First-principles data

crystal & space group & case & method & remark & result & measured \\
\hline
LiMg6GaO8 & P4/mmm & - & HSE06@PBE & - & theoretical widest DOS gap near the Fermi level EF 4.098 eV; theoretical electronic gap between occupied and empty levels 4.098 eV & - \\
beta′-molybdenum trioxide & P21/c & neutral O vacancy defect (Vac(O)) (site 2 of 6), 32-atom supercell & PBEsol & - & theoretical widest DOS gap near the Fermi level EF 1.164 eV; theoretical electronic gap between occupied and empty levels 0.000 eV & undoped MoO3 (orthorhombic alpha-MoO3, Pnma): band gap = 3.2 eV \\
CdCl2 & - & In substituting for Cd in a sheet, 14.3% In & HSE06@PBE & - & theoretical widest DOS gap near the Fermi level EF 3.136 eV; theoretical electronic gap between occupied and empty levels 1.011 eV & - \\
Mo2S3Se & P-3m1 & - & HSE06@PBE & - & theoretical widest DOS gap near the Fermi level EF 0.939 eV; theoretical electronic gap between occupied and empty levels 0.939 eV & Mo2S3Se (alloy, P63/mmc): optical gap = 1.79 eV (1 layer, photoluminescence) \\
ordered Sn0.5Si0.5O2 & I41/amd & neutral Si antisite on the Sn site (Si(Sn)), 36-atom supercell & HSE06@PBE & - & theoretical widest DOS gap near the Fermi level EF 3.271 eV; theoretical electronic gap between occupied and empty levels 3.271 eV & - \\
Cd2GaTaP4 & Pmm2 & Ge-for-P substitution (Ge(P)) (next to 2 Cd and 2 Ta), substituted fraction x = 1/16 & PBE0 & - & theoretical widest DOS gap near the Fermi level EF 0.948 eV; theoretical electronic gap between occupied and empty levels 0.948 eV; largest on-site spin moment 0.140 Bohr magnetons & - \\
MgCdZnO3 & Cm & - & HSE06@PBE & - & theoretical widest DOS gap near the Fermi level EF 2.302 eV; theoretical electronic gap between occupied and empty levels 2.302 eV & - \\
sphalerite-type cadmium selenide & - & As-for-Se substitution (As(Se)), substituted fraction x = 1/16 & r2SCAN & - & theoretical widest DOS gap near the Fermi level EF 0.881 eV; theoretical electronic gap between occupied and empty levels 0.000 eV & undoped CdSe (zincblende, F-43m): band gap = 1.7 eV (300 K) \\
Ga2AlP2As & P3m1 & neutral Al antisite on the Ga site (Al(Ga)) (next to 3 As and 1 P), 24-atom supercell & PBEsol & - & theoretical widest DOS gap near the Fermi level EF 1.223 eV; theoretical electronic gap between occupied and empty levels 1.223 eV & - \\
ordered In0.75Ga0.25P & P1 & - & HSE06 & - & theoretical widest DOS gap near the Fermi level EF 1.503 eV; theoretical electronic gap between occupied and empty levels 1.503 eV & In0.75Ga0.25P (P63mc): band gap = 1.6 eV (nanostructure, 10 K, photoluminescence assigned to band-to-band emission) \\
Rb2MnS2 & Ibam & Ba-for-Rb substitution (Ba(Rb)), 25% Ba doping & r2SCAN & - & theoretical widest DOS gap near the Fermi level EF 1.144 eV; theoretical electronic gap between occupied and empty levels 0.181 eV & - \\
MgC4H4O4 & C2 & neutral O vacancy defect (Vac(O)) (site 2 of 2), 26-atom supercell & HSE06 & - & theoretical widest DOS gap near the Fermi level EF 4.304 eV; theoretical electronic gap between occupied and empty levels 4.304 eV & - \\
Mg2ZnSTe2 & P3m1 & - & mBJ & - & theoretical widest DOS gap near the Fermi level EF 1.847 eV; theoretical electronic gap between occupied and empty levels 1.847 eV & - \\
Ge2SiN4 & I-42d & - & B3LYP & - & theoretical widest DOS gap near the Fermi level EF 4.289 eV; theoretical electronic gap between occupied and empty levels 4.289 eV & - \\
GeSi2N4 & I-42d & - & HSE06 & - & theoretical widest DOS gap near the Fermi level EF 4.552 eV; theoretical electronic gap between occupied and empty levels 4.552 eV & - \\
Ga4Al2PAs5 & P3m1 & Ti-for-Ga substitution (Ti(Ga)) (site 4 of 4), substituted fraction x = 1/12 & PBE & - & theoretical widest DOS gap near the Fermi level EF 0.456 eV; theoretical electronic gap between occupied and empty levels 0.000 eV & - \\
HCdOCl & P63mc & N-for-O substitution (N(O)), substituted fraction x = 1/8 & r2SCAN+D4 & - & theoretical widest DOS gap near the Fermi level EF 2.198 eV; theoretical electronic gap between occupied and empty levels 0.000 eV & - \\
GaAlPSb & P3m1 & - & revTPSS & - & theoretical widest DOS gap near the Fermi level EF 0.246 eV; theoretical electronic gap between occupied and empty levels 0.000 eV & - \\
alpha-cristobalite SiO2 & P43212 & neutral Si interstitial, 24-atom cell & PBE0@PBE & doubtful & theoretical widest DOS gap near the Fermi level EF 3.576 eV & undoped SiO2 (phase not stated): band gap = 9.0 eV (300 K) \\
ordered CdS0.75Se0.25 & P3m1 & Au-for-Cd substitution (Au(Cd)) (site 4 of 4), 6.25% Au doping & PBEsol & - & theoretical widest DOS gap near the Fermi level EF 0.543 eV; theoretical electronic gap between occupied and empty levels 0.000 eV & - \\
In4Te2SeS & P3m1 & - & HSE06@PBE & - & theoretical widest DOS gap near the Fermi level EF 0.688 eV; theoretical electronic gap between occupied and empty levels 0.688 eV & - \\
YSc2InN4 & R3m & neutral Sc antisite on the Y site (Sc(Y)), 32-atom supercell & LDA & - & theoretical widest DOS gap near the Fermi level EF 0.656 eV; theoretical electronic gap between occupied and empty levels 0.656 eV & - \\
SiGe & Pmm2 & As substituting for Ge (next to 4 Si), 1 in 16 & PBE & - & theoretical widest DOS gap near the Fermi level EF 0.369 eV; theoretical electronic gap between occupied and empty levels 0.000 eV & Si0.5Ge0.5 (alloy, amorphous): optical gap = 1.43 eV (film, hydrogenated a-Si,Ge:H, about 50 at.% Ge, magnetron sputtered, Tauc plot) \\
In3Ga2AlP6 & P3m1 & Cd-for-Ga substitution (Cd(Ga)) (site 1 of 2), substituted fraction x = 1/6 & PBE & - & theoretical widest DOS gap near the Fermi level EF 0.689 eV; theoretical electronic gap between occupied and empty levels 0.000 eV & - \\
NaLiCr2F8 & Immm & Co-for-Cr substitution (Co(Cr)), substituted fraction x = 1/6 & HSE06 & doubtful & theoretical widest DOS gap near the Fermi level EF 1.884 eV & - \\
CdMg2ZnO4 & Amm2 & - & PBEsol & - & theoretical widest DOS gap near the Fermi level EF 1.477 eV; theoretical electronic gap between occupied and empty levels 1.477 eV & - \\
defect chalcopyrite zinc gallium telluride & - & Pb-for-Ga substitution (Pb(Ga)) (site 1 of 2), substituted fraction x = 1/10 & rev-vdW-DF2 & - & theoretical widest DOS gap near the Fermi level EF 0.603 eV; theoretical electronic gap between occupied and empty levels 0.000 eV & undoped ZnGa2Te4 (defect chalcopyrite, I-4): band gap = 1.35 eV (298 K, structure uncertain) \\
CdZnSSe & R3m & - & HSEsol & - & theoretical widest DOS gap near the Fermi level EF 2.254 eV; theoretical electronic gap between occupied and empty levels 2.254 eV & Cd0.5Zn0.5S0.5Se0.5 (wurtzite, P63mc): band gap = 2.43 eV (film, 300 K, optical transmission) \\
ordered Hf0.75Zr0.25S2 & C2/m & neutral S vacancy defect (Vac(S)) (site 4 of 4), 24-atom supercell & HSE06 & doubtful: the moment doesn't fit the electron count, so bands are partly filled on this k-mesh & theoretical widest DOS gap near the Fermi level EF 0.786 eV; theoretical electronic gap between occupied and empty levels 0.000 eV; total magnetic moment per cell 1 Bohr magnetons; largest on-site spin moment 0.112 Bohr magnetons & - \\
Y2CN3Br & Cmmm & - & LDA & - & theoretical widest DOS gap near the Fermi level EF 1.700 eV; theoretical electronic gap between occupied and empty levels 1.700 eV & - \\
ordered In0.5Ga1.5O3 & Cm & neutral O vacancy defect (Vac(O)) (site 2 of 6), 30-atom supercell & HSE06@PBE & - & theoretical widest DOS gap near the Fermi level EF 2.618 eV; theoretical electronic gap between occupied and empty levels 2.618 eV & In0.5Ga1.5O3 (alloy): band gap = 4.55 eV (PLD film) \\
GeSi5N8 & Pm & neutral Si vacancy (site 4 of 5), 28-atom cell & PBE0 & - & theoretical widest DOS gap near the Fermi level EF 2.694 eV; theoretical electronic gap between occupied and empty levels 1.979 eV; total magnetic moment per cell 4 Bohr magnetons; largest on-site spin moment 0.631 Bohr magnetons & - \\